According to DFT (PBEsol), the (001) surface of NaCl (14.0 Å thick film) has a γ_surf of 0.2 J m-2. When the (001) surface of NaCl (Fm-3m) is measured, the surface energy is 0.3 J/m² ((001) face, extrapolated to 0 K, cleavage or contact angle).
According to DFT (PBE), a neutral Nᵢ center in hexagonal ZrHfN₂ (#187) (36 atoms per supercell) has a N(E) within ~0.4 eV of EF of 0.245 states/eV per atom.
According to DFT (PBE), the (100) surface of LiYAlSi2 (Imm2) (4.0 Å film) has an avg. NN distance rNN of 2.568 Å, a z_max − z_min of the slab's atomic positions of 3.016 Å and a minimum distance between any two atoms of 2.363 Å.
According to HSE06@PBE, the (110) surface of zinc-blende CdTe (F-43m) (6.9 Å film) has an ionization energy of 5.7 eV. Experiment gives it an ionisation energy of 5.78 eV ((110) face).